We ran LDA on a neutral V(Cr) center (site 1 of 2) in MnCr₂GeSe₆ in #146 (30-atom supercell) and found that its density of states within about 0.4 eV of the Fermi level is 0.418 states/eV per atom, its spin polarisation near the Fermi level is 42.38 %, its net spin moment of the cell is 22.93 μB and its largest spin moment on one atom is 3.924 μB.
When S substituting for Te in a sheet of Zr3Se4Te2 (16.7% S) is calculated with PBEsol, the density of states within about 0.4 eV of the Fermi level is 0.193 states/eV per atom.
When D03 Fe₃Ga is calculated with r2SCAN, the density of states within about 0.4 eV of the Fermi level is 0.746 states/eV per atom, the spin polarisation near the Fermi level is -55.65 % and the largest spin moment on one atom is 2.719 μB. Experiment gives it an ordered moment of 2.5 μB (for Fe).
We ran r2SCAN on a neutral Laᵢ center in SrLa₂Bi₉ in #123 (24-atom supercell) (remark: doubtful) and found that its density of states within about 0.4 eV of the Fermi level is 0.445 states/eV per atom.
When Fe5Co in P2/m is calculated with PBEsol, the density of states within about 0.4 eV of the Fermi level is 0.812 states/eV per atom, the spin polarisation near the Fermi level is 19.32 %, the shear modulus (Hill average) is 102.1 GPa, the Young's modulus (Hill average) is 262.7 GPa, the largest spin moment on one atom is 2.531 μB and the Poisson's ratio (Hill average) is 0.286.
We ran WC on a Tl(Al) center (site 1 of 3) in Sr₂MgAu₃Al₄ in #21 (sublattice concentration 1/12) and found that its density of states within about 0.4 eV of the Fermi level is 0.484 states/eV per atom.
When a Pb(Zr) center in rock salt ZrC in #225 (sublattice concentration 1/16) is calculated with HSE06, the density of states within about 0.4 eV of the Fermi level is 0.138 states/eV per atom.
When a neutral Fe(Pt) center in FePtPdNi₅ in #123 (32-atom supercell) is calculated with r2SCAN, the density of states within about 0.4 eV of the Fermi level is 0.836 states/eV per atom, the spin polarisation near the Fermi level is -59.73 %, the net spin moment of the cell is 32.45 μB and the largest spin moment on one atom is 3.365 μB.